First-principles data

## BaBrCl (space group P4/nmm), with the lattice vectors of SrClBr
r²SCAN results
calculated smallest direct gap: 5.203 eV

## Ba2CN2Br2 (space group C2/m)
LDA results
calculated smallest direct gap: 3.736 eV

## AlCdLuSe<sub>3</sub>Te (space group P1)
HSE06 results
calculated smallest direct gap: 2.716 eV

## S<sub>2</sub>Zr (space group R-3m), +1% biaxial strain in (0001), no Poisson relaxation
GW (G₀W₀@r2SCAN) results
calculated smallest direct gap: 2.540 eV

## Al<sub>2</sub>GaN<sub>6</sub>Sc<sub>3</sub> (space group P-3m1), with the lattice vectors of Sc<sub>3</sub>InAl<sub>2</sub>N<sub>6</sub>
WC results
calculated smallest direct gap: 1.881 eV

## BaSn2I6 (space group R-3m)
r²SCAN results
calculated smallest direct gap: 2.178 eV

## Ag<sub>2</sub>HfLiNaS<sub>4</sub> (space group P-42m), biaxial ε<sub>∥</sub> = -2%, (001) plane
evGW0@r2SCAN results
calculated smallest direct gap: 3.951 eV

## Al<sub>2</sub>GaN<sub>3</sub> (space group I4/mmm), biaxial ε<sub>∥</sub> = +0.8%, (001) plane
HSE06 results
calculated smallest direct gap: 4.798 eV
experiment: Al2GaN3 (alloy, P63mc): band gap = 4.87 eV (film, optical transmittance and reflectance)

## gamma-O<sub>2</sub>Te (space group P2<sub>1</sub>2<sub>1</sub>2<sub>1</sub>)
HSE06 results
calculated smallest direct gap: 4.462 eV
experiment: O2Te (alpha-O2Te (paratellurite), P41212): smallest direct gap = 3.79 eV (powder, diffuse reflectance spectroscopy)

## Al<sub>2</sub>BaO<sub>4</sub> (space group Ama2)
r²SCAN results
calculated smallest direct gap: 4.543 eV
experiment: Al2BaO4 (P63): optical gap = 6.5 eV (roughly, at 10 K, by ultraviolet excitation spectroscopy, on a powder)

## BIn<sub>3</sub>P<sub>4</sub> (space group P-4m2)
r²SCAN results
calculated smallest direct gap: 0.490 eV

## Ca<sub>3</sub>S<sub>4</sub>Sb<sub>2</sub>Te<sub>2</sub> (space group R-3m), biaxial ε<sub>∥</sub> = +1.5%, (0001) plane
B1WC results
calculated smallest direct gap: 1.512 eV

## GeO<sub>2</sub> (space group I4<sub>1</sub>/amd)
HSE06 results
calculated smallest direct gap: 5.157 eV
experiment: GeO2 (rutile, P42/mnm): band gap = 4.6 eV

## CaMg<sub>3</sub>O<sub>2</sub>S<sub>2</sub> (space group C2)
r²SCAN results
calculated smallest direct gap: 3.668 eV

## O<sub>2</sub>RbSc (space group I-42d)
GW (G₀W₀@HSE06) results
calculated smallest direct gap: 5.712 eV

## Sr4BaO5 (space group I4/mmm)
HSE06 results
calculated smallest direct gap: 3.690 eV

## AlS (space group R-3m)
rev-vdW-DF2 results
calculated smallest direct gap: 2.502 eV

## 4H-CSi, +3% [0001]/[1-100] shear strain
r²SCAN results
calculated smallest direct gap: 3.725 eV
experiment: unstrained CSi (cubic, F-43m): smallest direct gap = 6.0 eV (300 K)

## AsGa<sub>2</sub>In<sub>2</sub>P<sub>3</sub> (space group P3m1)
HSE06 results
calculated smallest direct gap: 0.842 eV

## Zr4Fe2Pt2Bi3Sb (space group C2)
M05-2X results
calculated smallest direct gap: 3.629 eV

## AsCaNaO<sub>4</sub> (space group I-4)
r2SCAN0 results
calculated smallest direct gap: 6.479 eV

## AlAs<sub>2</sub>In<sub>3</sub>P<sub>2</sub> (space group P3m1), under uniaxial strain of -4.5% in the [1-100] direction, other dimensions fixed
HSE06 results
calculated smallest direct gap: 1.081 eV
elastic strain energy: 19.54 meV per atom
applied uniaxial stress (σ > 0 for tension): -5.526 GPa

## AsLi<sub>2</sub>PZn<sub>2</sub> (space group Cm), -1.2% [100] uniaxial strain
r2SCANh results
calculated smallest direct gap: 1.786 eV

## Cd<sub>2</sub>MgTe<sub>4</sub>Zn (space group R3m)
GGA-PBEsol results
calculated smallest direct gap: 0.878 eV